First-principles data

1. Tl3GdI6 (space group P21/c): DFT-r2SCAN volume 44 Å³ per atom
2. ordered Ga0.75Al0.25N (space group Pm): DFT-HSE06 computed least direct gap 3.69 eV, computed band gap with spin-orbit coupling 3.69 eV [lab value: Ga0.75Al0.25N (alloy): optical gap = 4.2 eV (film, nanostructure, 10 K, approximate absorption edge, waveguide layer in GaN quantum dot heterostructure, photoluminescence excitation); Ga0.75Al0.25N (alloy, P63mc): band gap = 3.95 eV (film, 106 nm, 300 K, spectroscopic ellipsometry)]
3. Heusler InTiNi2: DFT-PBEsol mean energy of a set of vacancies 0.89 eV
4. SiAs2Se4 (space group R-3m): DFT-HSE06 computed least direct gap 0.56 eV, computed band gap with spin-orbit coupling 0.45 eV